Within r2SCAN meta-GGA, KVSe2 [P63/mmc, hexagonal] is found to have a bulk elastic modulus of 60 GPa.
Fe2Pt5Ni2Si [P4/mmm] was studied in DFT (PBEsol) (remark: doubtful), where its total magnetic moment per atom equals 0.2 μB/atom.
Fe2CoNiGe8 [Immm, orthorhombic] (+1.6% (010) biaxial strain) was studied in DFT (PBEsol), where its distance from nickel to the furthest atom in its first coordination sphere equals 2.368 angstrom and its perpendicular strain ε⊥ along the (010) normal equals -0.376 %.
Within DFT (PBEsol), Zr2Nb2B3 [C2/m, monoclinic] is found to have a bulk elastic modulus of 160 GPa.
Within HSE06 hybrid DFT, BeZn6Se7 [R3m, rhombohedral] is found to have a bulk elastic modulus of 64 GPa.
PbGe3Te4 [Cm, monoclinic] was studied in HSE06 hybrid DFT, where its calculated band gap equals 0.9 eV.
Within DFT (PBEsol), MnGe4Se5 [I4, tetragonal] (remark: not the ground state) is found to have a lowest Γ-point phonon frequency excluding acoustic modes (imaginary reported as negative) of 37.29 cm-1.
Ta2SnO6 [C2/c] (-4.5% biaxial strain in the (010) plane, other dimensions held) was studied in DD-RSH-CAM, where its calculated band gap equals 3.1 eV.
Within HSE06+BSE, Pb2Hf2ZrO8 [C2/m] (at 10 GPa) is found to have a R at 589 nm of 16.54 % and a refractive index at a wavelength of 589 nm of 2.371.
Within PET-OMat-S (machine-learned potential), AgCu2PTe4 [Aem2, orthorhombic] is found to have a bulk elastic modulus of 47 GPa.
PbSiP2 [P3m1, trigonal] (-3% (0001) biaxial strain) was studied in optB88-vdW, where its mean atomic volume equals 26 Å3/atom.
Within r2SCAN meta-GGA, ordered Zr2In0.5Ga0.5C [R-3m, rhombohedral] is found to have a volumetric mass density of 6.762 g/cm^3, a nearest-neighbor distance averaged over all atoms of 2.492 angstrom, an a-axis length of 3.346 angstrom, a unit cell dimension c of 43.58 angstrom and an average of the 3 shortest interatomic distances from the Zr site of 2.304 angstrom.
GeTiO3 [Pm-3m] was studied in DFT (PBEsol), where its extinction coefficient at 193 nm equals 2.308, its direction-averaged optical dielectric constant equals 9.741, its n_avg (long-wavelength limit, mean over directions) equals 3.121 and its birefringence (ne − no) equals 0.000.
ordered In0.8Ga0.2Sb [R-3m, rhombohedral] was studied in PET-OMat-S (machine-learned potential), where its mean atomic volume equals 28 Å3/atom.
Within r2SCAN-L, Pd3InSn2 [P-6m2, hexagonal] is found to have a density of states within about 0.4 eV of the Fermi energy of 0.513 states/eV per atom.
Within rigid-ion Morse (force field), 2H-ScCuO2 [P63/mmc, hexagonal] (uniaxial strain ε = +1.5% along [0001]) is found to have a strain energy per atom of 4.094 meV/atom and a uniaxial tensile stress (negative in compression) of 6.786 GPa.
Within PET-OMat-S (machine-learned potential), Ni4Re [I4/m, tetragonal] is found to have a lowest Γ-point phonon frequency excluding acoustic modes (imaginary reported as negative) of 173.0 cm-1.
Within HSE06 hybrid DFT, In3AlO [Pm-3m] (remark: doubtful: it includes the strain energy of another functional's geometry) is found to have an E_f of 0.0 eV atom⁻¹.
Within MACE-MPA-0+D3(BJ) (machine-learned potential), BiAs5Se6Te3 [P3m1] is found to have an E_f of -0.1 eV atom⁻¹.
HfZrIrCo [F-43m, cubic] was studied in MACE-MPA-0 (machine-learned potential) (remark: not the ground state), where its shear modulus (VRH average) equals 40.53 GPa, its VRH-averaged elastic modulus E equals 112.4 GPa, its C11 equals 208.3 GPa, its C12 equals 144.7 GPa, its C44 equals 47.67 GPa and its Poisson's ratio (Hill) equals 0.387.
Within DFT-LDA, CrFe2AuN [P4/mmm] is found to have a total magnetic moment per atom of 1.2 μB/atom.
Within PET-OMAD-S (machine-learned potential), Ba4SSe3 [Cmmm] is found to have a lowest Γ-point phonon frequency excluding acoustic modes (imaginary reported as negative) of 50.63 cm-1.
Within r2SCAN meta-GGA, Ca2Co2Cu [Immm, orthorhombic] (up-up-down spin configuration) (remark: doubtful) is found to have a total energy relative to the calculation initialised with parallel magnetic moments of -21.23 meV per Co atom.
Within r2SCAN meta-GGA, tetragonal SrZrO3 [I4/mcm] is found to have a calculated Eg^dir of 4.266 eV.
BiTaO4 [P-4m2] was studied in mBJ, where its directionally averaged hole effective mass (harmonic mean) equals 0.981 mₑ.
Within rev-vdW-DF2, ordered MoTe1.75Se0.25 [Cm, monoclinic] is found to have an E_f of -0.3 eV atom⁻¹.
Within DFT (PBEsol), MnP-type palladium monogermanide is found to have a mean atomic volume of 16 Å3/atom. Experiment gives it a volume of 15.75 Å³/atom (diffraction).
Within DFT-LDA, CdHgZnSe3 [P3m1, trigonal] is found to have a bulk elastic modulus of 67 GPa.
Within MACE-MPA-0 (machine-learned potential), NiCu2Sn4 [R-3m] is found to have an E_f of -0.1 eV atom⁻¹.
Within rVV10, Ti2ZrMoSe8 [C2/m] (+3% biaxial strain in the (100) plane) is found to have a density of states within about 0.4 eV of the Fermi energy of 0.448 states/eV per atom, a spin polarization ratio near the Fermi energy of 34.40 %, a maximum site-projected spin moment of 1.466 Bohr magnetons, a strain energy per atom of 11.64 meV/atom and a mean biaxial stress (tension positive) of 2.686 GPa.
PbGe10C3 [Imm2, orthorhombic] was studied in DFT (PBEsol) (remark: doubtful), where its density of states within about 0.4 eV of the Fermi energy equals 0.293 states/eV per atom.
Within DFT-LDA, Cs2PdCdBr6 [I4/mmm, tetragonal] (remark: doubtful) is found to have a directionally averaged hole effective mass (harmonic mean) of 1.717 mₑ.